Computed values

| Compound | Space group | System | experiment | Functional | Remark | Result |
|---|---|---|---|---|---|---|
| potassium peroxide | No. 189 | - | - | HSE06@PBE | - | calculated band gap 4.01 eV |
| zirconium silicate | No. 4 | - | ZrSiO4 (I41/amd): volume 10.90 Å³/atom (diffraction) | DFT (PBE) | - | atomic volume 17.6 Å3/atom |
| pyrochlore silver tantalate | - | - | - | DFT (PBEsol) | - | calculated band gap 0.84 eV |
| GaAl₂BN₄ | No. 8 | - | - | DFT-LDA | - | mh* (harmonic average over directions) 0.621 m_0 |
| Ca3Zn2O5 | R-3m | - | - | DFT (r2SCAN) | - | mh* (harmonic average over directions) 0.935 m_0 |
| Fe₃Co₂Pd₅ intermetallic | No. 12 | - | - | EAM (force field) | - | bulk elastic modulus 184 GPa |
| ordered MoS₀.₂₅Se₁.₇₅ | No. 6 | (001) plane strained biaxially by -3% | - | r2SCAN+D3(BJ) | - | atomic volume 19.2 Å3/atom |
| cesium cadmium bromide (Cs₃CdBr₅) | No. 140 | with the lattice vectors of Cs₃ZnBr₅ | - | DFT (PBEsol) | doubtful | mh* (harmonic average over directions) 1.999 m_0 |